DFT results

- Be2SnPbBi4 intermetallic [I-4]: PET-OMAD-S (machine-learned potential) mean atomic volume 30.7 Å³/atom
- Ge1 S2 Sb2 Te2 [Imm2]: LDA mean atomic volume 26.8 Å³/atom
- Pu3Al [P4mm], +1.2% biaxial strain in the (001) plane: PBEsol mean atomic volume 19.6 Å³/atom
- Cd4 Mg1 S3 Te2 [R3m], under uniaxial strain of -1.5% in the [0001] direction: HSE06 mean atomic volume 28.7 Å³/atom
- strontium peroxide (SrO2) [I4/mmm], under uniaxial strain of -2% in the [100] direction: LDA mean atomic volume 13.1 Å³/atom [experimental value: unstrained SrO2 (I4/mmm): volume = 13.76 Å³/atom (diffraction)]
- Ba4Mg3Zn [P4/mmm], -1.2% biaxial strain in the (001) plane: PBEsol mean atomic volume 36.7 Å³/atom
- Nb5Ag2 intermetallic [I4/mmm]: PBEsol mean atomic volume 17.3 Å³/atom
- Au1 Cs3 P1 Rb2 Sb1 [R3m]: HSE06 mean atomic volume 40.4 Å³/atom
- Ag3AlB8 [P6/mmm]: PBEsol mean atomic volume 9.8 Å³/atom
- silver bifluoride (AgHF2) [P63/mmc]: HSE06 mean atomic volume 14.7 Å³/atom
- CuSn4 intermetallic [P3121]: PBEsol mean atomic volume 23.6 Å³/atom
- F1 N1 S1 [P-421c], at 3 GPa: vdW-DF2 mean atomic volume 13.4 Å³/atom
- cubic Laves phase TaCo2: r2SCAN mean atomic volume 12.9 Å³/atom [experimental value: volume = 12.59 Å³/atom (diffraction)]
- C4 Cl4 S3 [P-1], (001)-plane biaxial strain: -1.5%: rVV10 mean atomic volume 19.8 Å³/atom [experimental value: unstrained C4 Cl4 S3 (P-1): volume = 21.18 Å³/atom (180 K, diffraction)]
- Cu2 S2 Se1 Sn1 [Cc]: SOGGA mean atomic volume 20.3 Å³/atom
- IrAu7 intermetallic [Fm-3m]: SevenNet-l3i5 (machine-learned potential) mean atomic volume 17.6 Å³/atom
- D019 WCo3 [P63/mmc], no spin: PBEsol mean atomic volume 11.1 Å³/atom [experimental value: WCo3 (P63/mmc): volume = 11.69 Å³/atom (diffraction)]
- Ni3Fe intermetallic [Pmmn]: SevenNet-0 (machine-learned potential) mean atomic volume 11.0 Å³/atom [experimental value: Ni3Fe (Pm-3m): volume = 11.14 Å³/atom (diffraction)]
- Hg4 S1 Se1 Te2 [C2/m]: PET-OMat-S (machine-learned potential) mean atomic volume 26.2 Å³/atom
- TaAg3 intermetallic [P-6m2]: PBEsol mean atomic volume 16.9 Å³/atom
- C7 Ge1 Si6 Ta2 [R3m]: PET-OMAD-S (machine-learned potential) mean atomic volume 12.3 Å³/atom
- W5Ta intermetallic [P4/mmm], (001)-plane biaxial strain: -2%: PET-OMAD-S (machine-learned potential) mean atomic volume 15.7 Å³/atom
- Mg1 O8 P2 Ti1 [C2/m]: r2SCAN mean atomic volume 10.9 Å³/atom
- SrNi3B (strontium nickel boride) [Imma]: vdW-DF2 mean atomic volume 16.1 Å³/atom
- zirconium trisulfide (ZrS3) [P21/m]: PET-MAD-S 1.6+D3(BJ) (machine-learned potential) mean atomic volume 20.8 Å³/atom
- NaAg2AlF6 (sodium silver aluminum fluoride) [Fm-3m], at 3 GPa: HSE06 mean atomic volume 12.3 Å³/atom
- S1 Se3 Sn1 Zr1 [Cm]: r²SCAN+D3(BJ)-ATM mean atomic volume 25.7 Å³/atom
- MoTaS4 (molybdenum tantalum sulfide) [P-6m2]: rev-vdW-DF2 mean atomic volume 18.6 Å³/atom
- UCu2P2O10 [C2/m], +3% biaxial strain in the (010) plane: r2SCAN mean atomic volume 13.6 Å³/atom
- Al1 As1 B5 P5 [P3m1], under uniaxial strain of -1.5% in the [11-20] direction: GFN1-xTB (tight binding) mean atomic volume 13.5 Å³/atom
- Hg2Cd2S3Se [P4/mmm]: r2SCAN mean atomic volume 21.4 Å³/atom
- CrMnPt6 [P4/mmm], -1% biaxial strain in the (110) plane: PBEsol mean atomic volume 14.3 Å³/atom